compound, symmetry, measured, functional, volume [Å³ per atom]
VNi14Si, Pmmm, -, DFT-r2SCAN, 10.7
rhombohedral calcium monouranate, -, -, DFT-r2SCAN, 12.7
magnesium ditelluride (MgTe2), No. 164, MgTe2 (Pa-3): volume = 28.89 Å³/atom (diffraction), rev-vdW-DF2, 28.6
NaSc2Ti4Nb4N11, P-3m1, -, DFT-r2SCAN, 10.5
ZnIn3As3Se, No. 160, -, r²SCAN+rVV10, 26.8
Sm2YAu3Sb4, No. 166, -, DFT-r2SCAN, 26.7
MgSnN2, P-4m2, -, r²SCAN+rVV10, 13.8
LaPt5, No. 191, volume = 18.42 Å³/atom (diffraction), DFT-r2SCAN, 18.7
Sc2NiGa, No. 225, -, DFT-r2SCAN, 17.2
Hf2ZrC2N, No. 129, -, DFT-PBEsol, 12.1
Al3H4F5, C2/c, -, DFT-r2SCAN, 9.9
Ca24HgSn3O32, No. 221, -, r²SCANh, 14.3